According to r2SCAN meta-GGA, Rh7Pt5 [C2/m, #12] has a volume of 14.4 Å³/atom.

According to r²SCAN+rVV10, YbAu3 [Pmmn, #59] has a volume of 19.2 Å³/atom. Experimentally, it has a volume of 18.70 Å³/atom (diffraction).